Computed values

DFT-PBEsol gives NbCu (P4/mmm, tetragonal) a lowest optical phonon frequency at Γ (imaginary shown as negative) of 181.0 1/cm.
r2SCAN+SOC predicts that La2YMg (Pmmm, orthorhombic) has a volume per atom of 33 A^3/atom.
PBEsol+DMFT predicts that Mn2CdZnO4 (I-42m, tetragonal) (remark: not the ground state) has a max. long-lived d moment (PM state) of 4.804 μ_B and a maximum short-time (τ = 0) d-shell moment of 4.824 μ_B.
AM05 predicts that RuPd5GeSi2 (Amm2, orthorhombic) has an electronic DOS in a window of about ±0.2 eV centered on the Fermi energy of 0.479 states/eV per atom.
SevenNet-0 (machine-learned potential) predicts that TaAuAl (P-62m) has a bulk modulus K of 144 GPa.
DFT-r2SCAN predicts that pyrite-type GeN2 (Pa-3) (at 5 GPa) (remark: without LO-TO splitting) has a highest phonon wavenumber at q = 0 (without LO–TO splitting) of 1002 1/cm.
DFT-HSE06 predicts that SrCuAsF (P4/nmm) (remark: without LO-TO splitting) has a highest phonon wavenumber at q = 0 (without LO–TO splitting) of 284 1/cm.
PBEsol+SOC predicts that Ti2CuPd5 (I4/mmm, tetragonal) (biaxially strained by -3.6% in the (001) plane) has an electronic DOS in a window of about ±0.2 eV centered on the Fermi energy of 1.006 states/eV per atom, a largest local magnetic moment (spin contribution) of 0.429 μ_B and a largest absolute orbital contribution to an atom's magnetic moment of 0.003 μ_B.
DFT-PBEsol predicts that Ca3MgAg5La3 (Imm2) has a longitudinal sound speed in the polycrystalline material of 3.568 km s⁻¹, a shear sound speed (polycrystalline) of 1.829 km s⁻¹ and a Debye characteristic temperature from elastic data of 206.1 K.
DFT-PBEsol gives TaWRe2P4 (Fmm2, orthorhombic) (remark: without LO-TO splitting) a highest phonon wavenumber at q = 0 (without LO–TO splitting) of 433 1/cm.
PET-OMAD-S (machine-learned potential) gives AgV2Ga4 (I4/mmm) a volume per atom of 15 A^3/atom.
DFT-r2SCAN gives Y2ScGaN4 (R3m) a D_calc of 5.780 g cm⁻³, a mean NN distance of 2.302 angstrom, a unit cell dimension a of 3.308 angstrom, a c of 31.70 angstrom and a mean bond length between the Ga site and its 6 nearest neighbours of 2.235 angstrom.
HSE06+D3(BJ) predicts that SbOF (P21) has a calculated Eg (direct) of 4.579 eV.
BEEF-vdW gives Ta3NbS8 (R-3m, rhombohedral) a volume per atom of 21 A^3/atom.
DFT-PBEsol predicts that TaW4 (R-3m, rhombohedral) (biaxially strained by +2% in the (11-20) plane) has an electronic DOS in a window of about ±0.2 eV centered on the Fermi energy of 0.389 states/eV per atom, an E(ε) − E(0) of 17.98 meV per atom and a direction-averaged in-plane stress σip (positive for tension) of 8.832 GPa.
DFT-HSE06 gives Ga5P4Sb (Imm2, orthorhombic) ((100) plane strained biaxially by +1%, remaining dimensions unchanged) a calculated bandgap energy of 1.3 eV.
TASK gives CdPbSb2 (I-42d, tetragonal) an electronic DOS in a window of about ±0.4 eV centered on the Fermi energy of 0.101 states/eV per atom.
PET-OMat-S (machine-learned potential) predicts that Hf2Mo (I4/mmm) has a lowest optical phonon frequency at Γ (imaginary shown as negative) of 86.57 1/cm.
DFT-r2SCAN gives RbAuC2 (P4/mmm) (-4.5% uniaxial strain along [001]) a lowest optical phonon frequency at Γ (imaginary shown as negative) of 33.86 1/cm, an average high-frequency dielectric constant of 4.322 and a zero-frequency electronic refractive index (directional average) of 2.079.
DFT-r2SCAN predicts that AlB2P3 (P3m1, trigonal) (under 12 GPa pressure) (remark: without LO-TO splitting) has a highest phonon wavenumber at q = 0 (without LO–TO splitting) of 813 1/cm.
vdW-DF-C09 gives HgZnSeTe (R3m, rhombohedral) a volume per atom of 29 A^3/atom.
DFT-HSE06 gives L12 TiPd3 (biaxially strained by +1.5% in the (111) plane) a volume per atom of 15 A^3/atom. Experimentally, unstrained TiPd3 (Pm-3m) has a volume of 13.94 Å³/atom (diffraction).
DFT-HSE06 predicts that Hg2GeTe4 (I-4, tetragonal) (remark: without LO-TO splitting) has a highest phonon wavenumber at q = 0 (without LO–TO splitting) of 238 1/cm.
DFT-r2SCAN gives AgIn3As2S2 (P-4m2, tetragonal) an E_f of -0.5 eV/atom.